| Crystal | Space group | System | Functional | Remark | Result | measured |
|---|---|---|---|---|---|---|
| rhombohedral RuTiSi4 | R-3m | - | PBEsol | - | volumetric mass density 4.713 g/cm^3; ⟨dNN⟩ 2.468 Å; lattice parameter along the a axis 3.657 Å; cell parameter along the c axis 23.85 Å; mean bond length between the Ti site and its 8 nearest neighbours 2.631 Å | - |
| rhombohedral Hf2Zr2NbN5 | R3m | (0001) in-plane biaxial strain of -3% | PBE | - | DOS within ~0.2 eV of EF 0.317 states/eV per atom; strain-induced change in total energy 30.20 meV atom⁻¹; average in-plane normal stress (+ tensile, − compressive) -13.79 GPa | - |
| β-Ti3Au | Pm-3n | +0.8% biaxial strain in the (001) plane | r2SCAN | - | calculated band gap 0.00 eV | unstrained Ti3Au (A15, Pm-3n): band gap = 0 eV (a metal, no gap) |
| CdZnIn4O8 | F-43m | - | MACE-MPA-0 (machine-learned potential) | without LO-TO splitting | highest optical phonon frequency at Γ 596 cm⁻¹ | - |
| hexagonal AgIn | P-6m2 | under uniaxial strain of +0.75% in the [11-20] direction | r2SCAN | - | volume 20.7 Å3/atom | - |
| hexagonal W2SeTe3 | P-6m2 | 0% unlike-species pairs, P3m1 ordering | rev-vdW-DF2 | - | volumetric mass density 9.500 g/cm^3; ⟨dNN⟩ 2.691 Å; lattice parameter along the a axis 3.474 Å; cell parameter along the c axis 27.75 Å | - |
| Zn3SiO5 | P4/nmm | +1% biaxial strain in the (001) plane | PBE0@PBE | - | calculated band gap 4.12 eV | - |
| trigonal In2AlN3 | P3m1 | (10-10) in-plane biaxial strain of -2% | SevenNet-0+D3(BJ) (machine-learned potential) | - | strain-induced change in total energy 8.847 meV atom⁻¹; average in-plane normal stress (+ tensile, − compressive) -5.170 GPa | - |
| MoWS4 | P-6m2 | +2% biaxial strain in the (0001) plane, other dimensions held | PBE+D3(BJ) | - | strain-induced change in total energy 11.89 meV atom⁻¹; average in-plane normal stress (+ tensile, − compressive) 5.487 GPa | - |
| TiPtSi | F-43m | on the lattice of TiNiSi | PBE+SOC | - | Voigt–Reuss–Hill shear modulus 84.59 GPa; aggregate Young's modulus Y (VRH) 233.6 GPa; stiffness matrix element C11 402.5 GPa; stiffness matrix element C12 288.3 GPa; stiffness matrix element C44 110.1 GPa | - |
| monoclinic Mg10GeBi | C2 | P = 1.5 GPa | r2SCAN+D3(BJ) | - | DOS within ~0.4 eV of EF 0.412 states/eV per atom | - |
| orthorhombic CuSn4 | Ccce | (001) in-plane biaxial strain of -1% | RPBE | - | strain-induced change in total energy 1.625 meV atom⁻¹; average in-plane normal stress (+ tensile, − compressive) -0.885 GPa | - |
| AlB7N8 | Cm | - | GLLB-SC | - | calculated direct gap Eg,dir 4.363 eV | - |
| 3C-Ag | - | - | r2SCAN | - | stiffness matrix element C44 45.56 GPa; polycrystalline Poisson's ratio ν (Hill average) 0.370; longitudinal sound velocity vl (polycrystalline) 3.736 km/s; transverse acoustic velocity vT in polycrystalline form 1.698 km/s; θD from the mean sound velocity 220.3 K | C44 = 45.4 GPa (cubic, 298 K), Poisson's ratio = 0.37 (fcc, annealed), longitudinal speed of sound = 3650 m/s (298 K), transverse speed of sound = 1610 m/s (298 K), Debye temperature = 225 K (bulk) |
| cubic MgZn3Se4 | Pm-3m | - | PBE | without LO-TO splitting | highest optical phonon frequency at Γ 252 cm⁻¹ | - |
| Ca2TiSiO6 | Fm-3m | +1.5% biaxial strain in the (001) plane | r2SCAN | - | calculated direct gap Eg,dir 2.747 eV | - |
| PdCoPt3Ni3 | P-4m2 | - | PBEsol | - | volume 12.8 Å3/atom | - |
| calcite-type ScBO3 | R-3c | - | PBE | - | ΔEf -3.02 eV per atom | - |
| CuNiF4 | Cmmm | - | PBE+U | - | largest on-site spin moment 1.853 Bohr magnetons | - |
| orthorhombic Sr2BiTaO6 | Pmm2 | P = 4 GPa | PBEsol | - | volume 15.7 Å3/atom | - |
| orthorhombic MgY2NiLi | Cmmm | - | PET-OMat-S (machine-learned potential) | - | volume 23.1 Å3/atom | - |
| orthorhombic HfTiSi4 | Amm2 | under uniaxial strain of +2% in the [100] direction | MACE-MPA-0 (machine-learned potential) | - | strain-induced change in total energy 5.063 meV atom⁻¹; tension-positive uniaxial stress 5.276 GPa | - |
| rhombohedral TaHf4C2N3 | R-3m | (0001) in-plane biaxial strain of +1.6% | LDA | - | volume 11.5 Å3/atom | - |
| wurtzite ZnO | P6_3mc | - | HSEsol | - | calculated band gap 2.31 eV | band gap = 3.28 eV (powder, 300 K, photoluminescence) |